First-principles data

Task: estimate the HSE06 result for MoSi2O5(AsO4) (Ccc2, no. 37).
Answer: highest magnetic moment on any atom 0.39 μB and J_s 0.00 T

Q: What does r²SCAN+U+rVV10 give for MnBr (R-3m)?
A: The highest magnetic moment on any atom is 4.48 μB, the J_s is 0.00 T and the energy of the lowest non-ferromagnetic order relative to the ferromagnetic state is -328 meV per magnetic atom.

Task: estimate the r2SCAN result for spinel manganese thiochromite (Fd-3m, no. 227).
Answer: highest magnetic moment on any atom 4.14 μB, J_s 0.54 T and energy of the lowest non-ferromagnetic order relative to the ferromagnetic state -5 meV per magnetic atom
Measurements on it find an ordered moment of 4.7 μB (powder, for Mn, 4.2 K, neutron diffraction) and a saturation moment per atom of 0.171 μB (spinel, 1.5 K, extrapolated to zero field, magnetization).

Q: What does r2SCAN give for RbYbLuF6 (I4mm) (remark: the magnetic order is undecided)?
A: The highest magnetic moment on any atom is 0.15 μB, the J_s is 0.01 T and the energy of the lowest non-ferromagnetic order relative to the ferromagnetic state is 2 meV per magnetic atom.